compound & symmetry & system & method & remark & result & experiment \\
\hline
AgCuTlInSe4 & I-4 & - & PBEsol & - & transverse sound velocity vt of the polycrystalline aggregate 1.606 km/s; θD from the mean sound velocity 181.5 K & - \\
Ir2NiPt2 & R-3m & - & PBEsol & - & lowest Γ-point phonon frequency excluding acoustic modes (imaginary reported as negative) 60.56 cm^-1 & - \\
Sr2ScAgF8 & I4/mmm & - & PBEsol & - & computed band gap 3.1 eV & - \\
Ba2LaZrO6 & C2/m & at 4 GPa & r²SCAN+SOC & - & average DOS within approximately ±0.2 eV of the Fermi level 0.841 states/eV per atom & - \\
Sr2MnCdO2Se2 & Cm & on the lattice of Sr2MnZnO2Se2 & HSE06 & - & Γ-point frequency of the computational cell's topmost phonon branch 614.7 cm^-1; largest local spin magnetic moment μ_spin 3.990 μB & - \\
In2S3 & C2/m & - & r²SCAN & - & volume 23 Å³ per atom & In2S3 (R-3c): volume 21.83 Å³/atom (diffraction) \\
HfVI6 & P-31m & - & HSE06+D3(BJ) & not the ground state & largest local spin magnetic moment μ_spin 2.599 μB & - \\
Ta2V2C3 & R3m & - & PBEsol & - & lowest Γ-point phonon frequency excluding acoustic modes (imaginary reported as negative) 87.17 cm^-1 & - \\
In6WO12 & R-3 & -3.6% uniaxial strain along [0001], other dimensions held & r²SCAN & - & computed min. direct gap 2.992 eV & - \\
NaSr2O6I & R-3 & - & SevenNet-l3i5+D3(BJ) (machine-learned potential) & doubtful: the cell is unstable against strain in DFT & elastic constant C44 23.92 GPa; isotropic Poisson ratio (VRH) 0.351; longitudinal wave velocity of the polycrystalline aggregate 4.713 km/s; transverse sound velocity vt of the polycrystalline aggregate 2.259 km/s; θD from the mean sound velocity 316.2 K & - \\
NbW & Imma & - & r²SCAN+rVV10 & - & volume 17 Å³ per atom & - \\
Sc2AsTe & P63/mmc & -3% biaxial strain in the (0001) plane & optB88-vdW & - & lowest Γ-point phonon frequency excluding acoustic modes (imaginary reported as negative) 83.17 cm^-1 & - \\
ScZrNi4Al2 & P-6m2 & - & BLYP & - & volume 15 Å³ per atom & - \\
Cu3Si & P4/mmm & - & PBEsol & - & average DOS within approximately ±0.2 eV of the Fermi level 0.258 states/eV per atom; Fermi velocity averaged over the Fermi surface 8.598 10⁵ m/s; ħω_p (directional average) 7.521 eV; ab-plane unscreened plasma frequency 7.824 eV; free-carrier plasma energy in the c direction 6.876 eV; bulk resistivity × MFP, directional mean 8.836 10⁻¹⁶ Ω m² & - \\
LiO8 & F222 & - & MS0 & - & average DOS within approximately ±0.2 eV of the Fermi level 0.309 states/eV per atom & - \\
Ta3NbAl4 & Pm & - & r²SCAN & - & density ρ 9.287 g/cm^3; average nearest-neighbor distance 2.743 angstrom; lattice parameter along the a axis 5.211 angstrom; lattice constant b 4.625 angstrom; unit-cell parameter c 5.519 angstrom; β angle of the conventional unit cell 91.44 degrees & - \\